Simulation summary

When InAl3As4 (space group P-43m, cubic) (+1.5% strain applied along the [001] axis) is calculated with GLLB-SC, the calculated minimum direct band gap is 2.058 eV. We ran PBE on Cu2GaAlTe4 (space group I-4, tetragonal) and found that its calculated minimum direct band gap is 0.712 eV. In experiments on Cu2GaAlTe4 (alloy, I-42d), the band gap is 1.65 eV (film, optical absorption). When zinc-blende CdS (-0.75% (110) biaxial strain) is calculated with PBE0, the calculated minimum direct band gap is 2.606 eV. In the lab, unstrained CdS (sphalerite, F-43m) shows a band gap of 2.42 eV (298 K). When a 2D sheet of Bi2Te3 (-1% equibiaxial in-plane strain) is calculated with HSE06@PBE, the calculated minimum direct band gap is 1.830 eV. When zinc-blende GaAs (space group F-43m) (-3% uniaxial strain along [111]) is calculated with GW (G0W0@PBE), the calculated minimum direct band gap is 0.356 eV. As measured, unstrained GaAs (cubic, F-43m) has a band gap of 1.4 eV (298 K). When CdZnSSe (space group P3m1, trigonal) is calculated with WC, the calculated minimum direct band gap is 0.440 eV. Measurements on Cd0.5Zn0.5S0.5Se0.5 (wurtzite, P63mc) find a band gap of 2.43 eV (film, 300 K, optical transmission). We ran GW (G0W0@PBE) on Na3OI (space group Pm-3m) and found that its calculated minimum direct band gap is 3.205 eV. We ran MS2 on W2S3Se (space group P3m1, trigonal) (+2.4% (0001) biaxial strain) and found that its calculated minimum direct band gap is 1.157 eV. We ran PBE+D3(BJ) on wurtzite ZnSe (+1.5% (0001) biaxial strain) and found that its calculated minimum direct band gap is 1.304 eV. In experiments on unstrained ZnSe (wurtzite, P63mc), the band gap is 2.83 eV. When Ga2SeS (space group Pmn21, orthorhombic) (under an applied pressure of 2 GPa) is calculated with HSE06@PBE, the calculated minimum direct band gap is 2.604 eV. We ran GW (G0W0@PBE) on SiGe (space group R3m) (+1% biaxial strain in the (0001) plane, other dimensions held) and found that its calculated minimum direct band gap is 0.875 eV. When Y2ScNbO7 (space group Cm, monoclinic) is calculated with LDA, the calculated minimum direct band gap is 4.153 eV. When InP (+1% (001) biaxial strain) is calculated with mBJ, the calculated minimum direct band gap is 1.268 eV. As measured, unstrained InP (zincblende, F-43m) has a band gap of 1.34 eV (300 K). When GeBi2Sb2Te7 (space group P-3m1) (+3% biaxial strain in the (0001) plane) is calculated with HSE06@PBE (remark: doubtful: the step to a band edge, which was taken from another method's bands, may not hold here), the calculated minimum direct band gap is 0.312 eV. We ran PBEsol on LuInTa2O8 (space group P2) (-1.5% biaxial strain in the (001) plane) and found that its calculated minimum direct band gap is 3.715 eV. We ran PBE0 on rock-salt NaBr and found that its calculated minimum direct band gap is 6.029 eV. Experiment gives NaBr (Fm-3m) a band gap of 7.5 eV (NaCl structure). When scheelite-type SrMoO4 (space group I41/a, tetragonal) (sheared by +3% between the [001] and [110] axes) is calculated with HSEsol, the calculated minimum direct band gap is 5.139 eV. We ran PBEsol on BaSrZr2O6 (space group P4/mmm, tetragonal) (sheared by +1.8% between the [100] and [001] axes) and found that its calculated minimum direct band gap is 3.229 eV. When rutile HfO2 is calculated with GW (G0W0@PBE), the calculated minimum direct band gap is 5.411 eV. Measurements on HfO2 (phase not stated) find a smallest direct gap of 5.9 eV. When In2AlAs3 (space group Cc, monoclinic) (-1% (010) biaxial strain) is calculated with PBE, the calculated minimum direct band gap is 0.452 eV. When Ta2O5 (space group Pmmn) is calculated with HSE06@PBE, the calculated minimum direct band gap is 4.623 eV. Experiment gives Ta2O5 (Amm2) a band gap of 4.0 eV (powder, diffuse reflectance). We ran mBJ on LaAlTa2S8 (space group C2, monoclinic) and found that its calculated minimum direct band gap is 1.529 eV. When Mg3S2Se (space group P-3m1, trigonal) (+2% (11-20) biaxial strain) is calculated with HSE06@PBE, the calculated minimum direct band gap is 3.725 eV. When ScAlN2 (space group C2/m, monoclinic) (+1.6% (010) biaxial strain) is calculated with LAK, the calculated minimum direct band gap is 1.888 eV. We ran HSE03 on TaVSe5 (space group Pm, monoclinic) (ε_biax = +2% in the (001) plane, all other strains zero) and found that its calculated minimum direct band gap is 0.835 eV. When YBi2O4Cl (space group P4/mmm, tetragonal) is calculated with PBEsol, the calculated minimum direct band gap is 1.266 eV. When 1T-ZrSe2 (space group P-3m1, trigonal) is calculated with HSEsol, the calculated minimum direct band gap is 1.758 eV. Experimentally, ZrSe2 (P-3m1) has a smallest direct gap of 1.61 eV. We ran HSE06@PBE on Al2PAs (space group R3m) (-1% biaxial strain in the (0001) plane) and found that its calculated minimum direct band gap is 2.964 eV. We ran PBE on galena (PbS) (space group Fm-3m) (+0.5% biaxial strain in the (001) plane) and found that its calculated minimum direct band gap is 0.529 eV. As measured, unstrained PbS (rocksalt, Fm-3m) has a smallest direct gap of 0.41 eV (300 K, direct). When WAl2B2 (space group Imm2, orthorhombic) is calculated with HSE06 (remark: doubtful: the k-points may have missed a band edge, or a crossing of bands), the calculated minimum direct band gap is 0.510 eV. We ran HSE06 on antifluorite Li2Se and found that its calculated minimum direct band gap is 4.311 eV. We ran HSE06@PBE on Sn2S3Se (space group P3m1) (-3.6% biaxial strain in the (0001) plane) and found that its calculated minimum direct band gap is 1.699 eV.